Simulation summary

compound & symmetry & system & functional & remark & result & experimental value \\
\hline
antifluorite Rb$_{2}$O & - & - & DFT (PBEsol) & - & cell volume per atom 25.1 Å^3/atom & volume = 25.52 Å³/atom (diffraction) \\
LaYO2H2 & P-4m2 & 1 + 1 superlattice & r²SCAN+D3(BJ) & - & E$_{form}$ -2.47 eV/atom & - \\
Ta$_{2}$NbZrGe$_{2}$ & P4mm, tetragonal & - & DFT (PBEsol) & - & cell volume per atom 17.5 Å^3/atom & - \\
ZnPb$_{4}$S$_{3}$Se$_{2}$ & I4mm, tetragonal & on the lattice of Pb4CdS3Se2 & HSE06 hybrid DFT & - & calculated electronic band gap 0.95 eV & - \\
Rb$_{3}$FrTe$_{2}$ & P$\bar{4}$m2, tetragonal & - & HSE03 & - & calculated electronic band gap 2.15 eV & - \\
LaScIn2N4 & Cmmm, no. 65 & - & WC & - & cell volume per atom 13.8 Å^3/atom & - \\
TlRb$_{2}$I$_{3}$ & Immm, orthorhombic & - & DFT (PBEsol) & - & calculated electronic band gap 3.23 eV & - \\
Ga5P4Sb & R3m & - & PET-MAD-S 1.6 (machine-learned potential) & - & compression modulus 71 GPa & - \\
WC-type ZrTe & - & - & DFT (PBEsol) & - & compression modulus 105 GPa & - \\
SnAgBaSb & Cmcm, orthorhombic & - & HSE06 hybrid DFT & - & cell volume per atom 30.2 Å^3/atom & - \\
ReMoTiS$_{6}$ & Cm, monoclinic & - & rVV10 & - & compression modulus 55 GPa & - \\
RuTi$_{3}$ & Immm, orthorhombic & +1% biaxial strain in the (001) plane & r2SCAN meta-GGA & without LO-TO splitting & maximum zone-center phonon frequency (no LO-TO splitting) 276 cm⁻¹ & - \\